* tetragonal TiBaO₃ [P4mm, No. 99], -2.4% biaxial strain parallel to (110): DFT (r2SCAN) mean atomic volume 12.5 Å³ per atom [lab value: unstrained TiBaO3 (P4mm): volume 12.86 Å³/atom (diffraction)]
* ordered Si₀.₅Ge₀.₅ [P6̄m2, No. 187]: DFT (PBE) mean atomic volume 22.0 Å³ per atom
* In₂GeSiO₇ [Cm, No. 8], +1.6% biaxial strain parallel to (100): DFT (PBEsol) mean atomic volume 12.6 Å³ per atom
* zinc blende BiGa [F4̄3m, No. 216], +1% strain applied along the [110] axis: PBEsol+SOC mean atomic volume 32.4 Å³ per atom
* marcasite FeTe₂ [Pnnm, No. 58]: DFT (PBE) mean atomic volume 21.4 Å³ per atom [lab value: volume 21.44 Å³/atom (diffraction)]
* delafossite AlAgO₂ [R3̄m, No. 166]: DFT (PBE) mean atomic volume 10.8 Å³ per atom [lab value: AlAgO2 (P63/mmc): volume 11.09 Å³/atom (diffraction)]
* CuAu-I ordered In₀.₅Ga₀.₅As [P4̄m2, No. 115]: DFT (PBE) mean atomic volume 26.6 Å³ per atom
* NbGe2 [I4/mmm], at 3 GPa: DFT (PBEsol) mean atomic volume 15.7 Å³ per atom